| crystal | symmetry | system | functional | remark | result | measured |
|---|---|---|---|---|---|---|
| CrRh5 | No. 65 | - | r2SCAN+rVV10 | - | net moment 0.14 μB per atom | - |
| ordered PbTe0.5Se0.5 | No. 51 | - | WC | - | calculated band gap 0.00 eV | PbTe0.5Se0.5 (alloy, Fm-3m): band gap 0.3 eV (300 K, optical gap) |
| ordered Sr0.8Ca0.2O | No. 87 | (110)-oriented surface, slab thickness = 11.3 Å | HSE06 | - | ionization potential 4.19 eV | - |
| BaAg2Al2 | No. 139 | V(Ag)[0] defect, periodic cell with 25 atoms | r2SCAN | - | mean outward shift of the defect site's first shell of neighbours -0.145 Å; largest shift of a host atom 0.668 Å | - |
| Ga5Al3P8 | Pm | neutral Al vacancy (site 1 of 3), 32-atom cell | PBEsol | - | calculated widest gap near the Fermi level 1.191 eV; calculated gap between filled and empty levels 0.000 eV | - |
| Ti3Nb2C4 | No. 12 | - | HSE06 | doubtful: it includes the strain energy of another functional's geometry | energy of formation -0.91 eV per atom | - |
| CsFeGaF6 | P312 | - | r2SCAN | - | net moment 0.44 μB per atom | - |
| Nb3WC4 | No. 42 | - | RPA@r2SCAN | - | energy of mixing from WC and NbC in the P-6m2 structure 14.37 meV/atom | - |
| Ni6InSb | No. 123 | - | OFR2 | doubtful: the average over energy may be far from the value at the Fermi level itself, and can even change the other way | density of states within about 0.4 eV of the Fermi level 0.849 states/eV per atom | - |
| W3O8 | No. 13 | - | HSE06 | - | density of states within about 0.4 eV of the Fermi level 0.259 states/eV per atom | - |
| FeTaTe3 | No. 11 | - | rev-vdW-DF2 | - | lattice constant a 7.486 Å; lattice constant b 3.552 Å; lattice constant c 10.04 Å; density 8.199 g/cm³; mean distance to the nearest neighbour 2.668 Å; β of the conventional cell 109.9 ° | - |
| HfCrFeAl | No. 216 | V(Hf)[0] defect, periodic cell with 32 atoms | SCAN+rVV10 | doubtful | net spin moment of the cell 22 μB; largest spin moment on one atom 3.544 μB | - |